1. MgInAlS₄ (I4̄): r²SCAN+rVV10 computed Eg (direct) 3.19 eV
2. BaSe₃ (P4̄2₁m): HSE computed band gap 1.91 eV [experiment: band gap 1.6 eV (powder, optical absorption edge)]
3. Li2CdSnS4 (Pmn21): r²SCAN computed Eg (direct) 2.45 eV [experiment: band gap 3.26 eV (orthorhombic)]
4. Cs2AgNbTe4 (Fddd): r²SCAN+rVV10 net magnetization 0.00 μB/atom
5. BeZnSi₂As₄ (I4̄): HSE computed Eg (direct) 1.76 eV
6. CsCd4P3 (P4/mmm): r²SCAN+rVV10 density 5.47 g/cm^3, E_hull (compound itself excluded from the hull) 4 meV per atom, cohesive energy per atom 2.38 eV/atom
7. InAlSe₂ (I4/mcm): r²SCAN cell volume per atom 25.7 Å³/atom
8. Mg₃ZnS₄ (P4̄3m): HSEsol computed Eg (direct) 4.03 eV, density 2.57 g/cm^3, E_hull (compound itself excluded from the hull) 58 meV per atom
9. Sc₂SiSe (I4₁/amd): r²SCAN+rVV10 cell volume per atom 20.3 Å³/atom
10. Bi2Sn2S5 (P-3m1): rev-vdW-DF2 computed band gap 0.37 eV
11. Pb₂Bi₂Se₄S (P3̄m1): r²SCAN+rVV10 MFP below which phonons contribute 50% of κ_lat at 300 K (r²SCAN, BTE) 22.5 nm, average lattice thermal conductivity κL at 300 K without isotope scattering (Boltzmann transport equation, r2SCAN) 1.29 W/(m K), four-phonon contribution to the total scattering rate of heat-carrying phonons at 300 K (BTE, r2SCAN) 9.0 %, max. principal κL (300 K, BTE, r2SCAN) 1.61 W/(m K)
12. Rb₂Te₂ (Pbam), (010) facet: r²SCAN surface formation energy 0.15 J m-2
13. Ti₇Sn₃H₂ (Cmmm): r²SCAN, with independent particles thin-film extinction coefficient (k) at λ = 193 nm 2.19, film n at 193 nm 1.84
14. Bi3InSe6 (R3m): HSE06 with spin-orbit coupling where it matters, averaged at 300 K, over all directions HSE06 mean hole effective mass mh* 0.37 m_e
15. ZrTe₅ (Cmcm): r²SCAN+rVV10 net magnetization 0.00 μB/atom
16. Bi₂Fe₂In₂O₉ (Pbam): r²SCAN+U bulk elastic modulus 73 GPa